At the PET-OMAD-S (machine-learned potential) level, cubic indium oxide (-2% (001) biaxial strain) shows a volume per atom of 12.9 Å³/atom. Measurements on unstrained In2O3 (Ia-3) find a volume of 12.94 Å³/atom (diffraction).